First-principles data

SnGe2SiO8 (P2/m) was studied in DFT-PBEsol, where its volume equals 9.7 Å³/atom.
Within DFT-PBEsol, HfZrCu3 (Cmcm) is found to have a volume of 15.4 Å³/atom.
Within PET-OMat-S+D3(BJ) (machine-learned potential), Ga4NAs2Sb (I-42m, No. 121) is found to have a volume of 20.5 Å³/atom.
Y6AsN2S2 (C2/m) was studied in SevenNet-0 (machine-learned potential), where its volume equals 20.6 Å³/atom.
Zr3Ti2Ag (P4/mmm, No. 123) was studied in DFT-PBEsol, where its volume equals 19.4 Å³/atom.
Within DFT (r2SCAN), Ti5TaIn4 (P4/mmm) is found to have a volume of 18.8 Å³/atom.
Within DFT (r2SCAN), TiNiSb (F-43m) is found to have a volume of 17.2 Å³/atom. In the lab, it shows a volume of 16.87 Å³/atom (diffraction).
Within SevenNet-0 (machine-learned potential), Ni2HfGe2 (I4/mmm, No. 139) is found to have a volume of 14.8 Å³/atom.
Within DFT-PBEsol, Au3CuGa2 (Pmmn, No. 59) is found to have a volume of 16.0 Å³/atom.
Within SevenNet-0 (machine-learned potential), CsHF2 (C2/m, No. 12) is found to have a volume of 24.3 Å³/atom.
Within DFT-PBEsol, Al2InGaN4 (I-4, No. 82) is found to have a volume of 11.8 Å³/atom.
Cu2SnS3 (Cmc2_1, No. 36) was studied in PET-MAD-S 1.6 (machine-learned potential), where its volume equals 20.0 Å³/atom. As measured, Cu2SnS3 (Cc) has a volume of 20.06 Å³/atom (293 K, diffraction).
Within vdW-DF2, wurtzite CdSe (P6_3mc, No. 186) is found to have a volume of 31.6 Å³/atom. Experimentally, it has a volume of 28.05 Å³/atom (diffraction).
Within DFT (r2SCAN), Y3LuNi16Cd4 (P-43m, No. 215) is found to have a volume of 14.0 Å³/atom.
Within r2SCAN+D3(BJ)-ATM, CaScHf2N4 (Imma) is found to have a volume of 12.1 Å³/atom.
cubic perovskite SrSnO3 was studied in DFT-PBEsol, where its volume equals 13.4 Å³/atom. Experimentally, SrSnO3 (Pnma) has a volume of 13.13 Å³/atom (diffraction).
CrFe5Ni6 (C2/m, No. 12) was studied in PET-OMat-S (machine-learned potential), where its volume equals 11.2 Å³/atom.
Hf8AlGaGe2B4 (Imm2) was studied in PET-OMat-S (machine-learned potential), where its volume equals 17.5 Å³/atom.
pyrochlore Lu2Ti2O7 was studied in DFT-PBEsol, where its volume equals 11.3 Å³/atom.
Mg2Zn2SnSiO8 (C2/m, No. 12) was studied in SevenNet-0 (machine-learned potential), where its volume equals 11.2 Å³/atom.
Within r2SCAN+rVV10, Nb4Co2Ag (Cmmm) is found to have a volume of 15.3 Å³/atom.
Ga5PSb4 (Imm2) was studied in PET-MAD-S 1.6 (machine-learned potential), where its volume equals 27.0 Å³/atom.
Within DFT-PBEsol, Ca2LaCu (P4mm, No. 99) is found to have a volume of 30.5 Å³/atom.
Within DFT (LDA), Pd3In (Fmmm) is found to have a volume of 15.3 Å³/atom.
SrCa3Pt2Cu2Al8 (Cm) was studied in DFT (r2SCAN), where its volume equals 20.2 Å³/atom.
Ti3Ag2Al (P4/mmm, No. 123) was studied in r2SCAN+rVV10, where its volume equals 16.6 Å³/atom.
Ti2Ni (I4/mmm, No. 139) was studied in DFT-PBEsol, where its volume equals 14.1 Å³/atom. When Ti2Ni (Fd-3m) is measured, the volume is 14.94 Å³/atom (diffraction).
Within rev-vdW-DF2, Bi2Se2Te (C2/m, No. 12) is found to have a volume of 30.9 Å³/atom. In the lab, Bi2Se2Te (R-3m) shows a volume of 29.43 Å³/atom (diffraction).
ScCoC2 (P4/nmm, No. 129) was studied in MACE-MPA-0 (machine-learned potential), where its volume equals 10.2 Å³/atom.
Mn5Fe (P1, No. 1) was studied in DFT-PBEsol, where its volume equals 10.2 Å³/atom.
ordered W2.5Mo0.5Al (P-4m2, No. 115) was studied in PET-OMat-S (machine-learned potential), where its volume equals 15.6 Å³/atom.
ordered TiTe2.5Se0.5 (Pm, No. 6) was studied in rev-vdW-DF2, where its volume equals 25.7 Å³/atom.